Calculated properties

* Co₃Pt (P6̄m2): BEEF-vdW volume 13 Å³ per atom
* Mg₂Zn₃S₅ (Imm2): SevenNet-0+D3(BJ) (machine-learned potential) volume 21 Å³ per atom
* Ni₁₂AlSi₃ (P4/mmm): GGA-PBEsol volume 10 Å³ per atom
* IrAl (P213): GGA-PBEsol volume 14 Å³ per atom
* Y₂Ir₆Al₃B (P6̄m2): r²SCAN volume 16 Å³ per atom
* PtNi₂Ge₄ (R3̄m): PET-OMat-S (machine-learned potential) volume 16 Å³ per atom
* Ti₄CoNiAl₅ (Pm): EAM (force field) (remark: doubtful: it relaxed to a cell whose proportions differ from the given one's by over 8%) volume 17 Å³ per atom
* Ga₃BNAs₃ (Cm): GGA-PBEsol volume 17 Å³ per atom
* C17H10FN3O2 (P-1), at 4.5 GPa: rVV10 volume 8 Å³ per atom; vs experiment: C17H10FN3O2 (P-1) at ambient pressure: volume 10.26 Å³/atom (293 K, diffraction)
* BaFePtP₂ (F222): CHGNet 0.3.0 (machine-learned potential) volume 20 Å³ per atom
* Ta₄VB₆ (Cmmm): r²SCAN volume 10 Å³ per atom
* Pb5Ge2Sn3 (Imm2), +1% biaxial strain in the (010) plane: r²SCAN volume 36 Å³ per atom
* Pt₂In (Fm3̄m), pressurized to 15 GPa: SCAN+rVV10 volume 17 Å³ per atom
* Pt3Se4Te2 (Cm), at 1.5 GPa: r²SCAN+D3(BJ) volume 21 Å³ per atom
* Rh₇Al (Fm3̄m), (001) in-plane biaxial strain of -1.5%: GGA-PBEsol volume 13 Å³ per atom
* CuZnInSe₃ (Cm): MACE-MPA-0 (machine-learned potential) volume 25 Å³ per atom
* AuBiTe (C2/c), (001) in-plane biaxial strain of +0.8%: PBEsol0 volume 28 Å³ per atom
* MgGeO₃ (P2₁/m), pressurized to 3 GPa: rev-vdW-DF2 volume 12 Å³ per atom; vs experiment: MgGeO3 (C2/c) at ambient pressure: volume 10.88 Å³/atom (293 K, diffraction)
* ZnV2O4 (I41/amd), at 4 GPa: PET-OMat-S (machine-learned potential) volume 11 Å³ per atom; vs experiment: ZnV2O4 (Fd-3m) at ambient pressure: volume 10.62 Å³/atom (diffraction)
* Ir₂PtGa₃ (P4/mmm): MS-PBEl (remark: doubtful: the cell isn't fully relaxed) volume 14 Å³ per atom
* Y3Sc2In2N7 (I4/mmm): PET-OMat-S (machine-learned potential) volume 13 Å³ per atom
* PtN2 (Pa-3), -0.5% biaxial strain in the (111) plane: N12 volume 9 Å³ per atom
* VFeCoAg (Pmmm): PET-OMat-S (machine-learned potential) volume 13 Å³ per atom
* PdPtB (Cm): PET-MAD-S 1.6 (machine-learned potential) volume 13 Å³ per atom
* Cu2AlBS4 (Aem2): SevenNet-0 (machine-learned potential) volume 16 Å³ per atom
* Ge₇Si₆C (R3m), pressurized to 4 GPa: MACE-MPA-0 (machine-learned potential) volume 20 Å³ per atom
* Ba₂PdS (Imma): PET-OMat-S (machine-learned potential) volume 35 Å³ per atom
* InSb (Pmna): HSE volume 28 Å³ per atom; vs experiment: InSb (F-43m): volume 33.85 Å³/atom (diffraction)
* NbCo₃Ge₂ (P6₃/mmc): r²SCAN volume 13 Å³ per atom
* Zr₆Co₄AgAu (I4/mmm): r²SCAN volume 17 Å³ per atom
* AgAlSiS₄ (I4̄): HSE volume 22 Å³ per atom
* NbPt2Co (P4/mmm): GGA-PBEsol volume 14 Å³ per atom